Calculated properties

1. monoclinic In<sub>3</sub>Cu<sub>5</sub>O<sub>4</sub> in C2, biaxial ε<sub>∥</sub> = +0.75%, (100) plane: DFT-PBE mean atomic volume 17.8 Å^3/atom
2. monoclinic GaAlP<sub>2</sub> in Cm, uniaxial strain ∥ [010]: -0.75%: DFT-PBE mean atomic volume 20.8 Å^3/atom
3. monoclinic Hf<sub>2</sub>TiGeO<sub>8</sub> in Cm, biaxial ε<sub>∥</sub> = +0.5%, (001) plane: SevenNet-0 (machine-learned potential) mean atomic volume 13.4 Å^3/atom
4. orthorhombic NaCrVO<sub>5</sub> in Pmn2<sub>1</sub>: PBE+U mean atomic volume 13.3 Å^3/atom
5. K2NaAsCl6 in Fm-3m, at 1 GPa: HSE06@PBE calculated E<sub>g</sub> 4.03 eV
6. orthorhombic SnC<sub>2</sub>O<sub>6</sub> in C222: DFT-PBEsol mass density 3.657 g/cc, mean NN distance 1.442 Å, lattice parameter along the a axis 4.438 Å, unit-cell edge length b 8.859 Å, unit-cell parameter c 5.513 Å, avg. NN distance at the C site (4 neighbors) 1.391 Å
7. trigonal In<sub>6</sub>SbAs<sub>2</sub>P<sub>3</sub> in P31m, biaxial ε<sub>∥</sub> = +2%, (0001) plane: DFT-r2SCAN lowest zone-center optical phonon frequency (negative if imaginary) 44.93 cm⁻¹
8. CdGa<sub>2</sub>O<sub>4</sub> spinel: DFT-PBEsol (remark: doubtful: it includes the strain energy of another functional's geometry) formation energy -1.74 eV per atom [experiment: formation enthalpy = -1356 kJ/mol (298 K, Kubaschewski's thermochemical tables)]
9. trigonal Nb<sub>2</sub>Mo<sub>2</sub>S<sub>5</sub>Se<sub>3</sub> in P3m1: SevenNet-l3i5 (machine-learned potential) (remark: doubtful: it includes the strain energy of another functional's geometry) formation energy -0.82 eV per atom
10. IrCoSi2 in Pmn21: SCAN (remark: doubtful: it includes the strain energy of another functional's geometry) formation energy -0.59 eV per atom
11. ScYAl2O6 in Imm2: DFT-HSE06 calculated E<sub>g</sub> 5.63 eV
12. orthorhombic W<sub>2</sub>MoSi<sub>6</sub> in Fmmm, uniaxial strain ∥ [010]: +1.6%: PET-OMAD-S (machine-learned potential) elastic strain energy 4.795 meV atom⁻¹, uniaxial stress σ (positive in tension) 7.052 GPa
13. orthorhombic ScB<sub>3</sub>N<sub>4</sub> in Imm2, pressure: 3 GPa: GFN1-xTB (tight binding) calculated E<sub>g</sub> 0.82 eV
14. BaPbTiSnO6 in Ama2: HSEsol calculated E<sub>g</sub> 4.15 eV
15. cubic In<sub>4</sub>Sb<sub>3</sub>P in P-43m: DFT-PBEsol lowest zone-center optical phonon frequency (negative if imaginary) 42.83 cm⁻¹
16. tetragonal NaTi<sub>2</sub>CAs in P4mm: DFT-HSE06 calculated E<sub>g</sub> 0.00 eV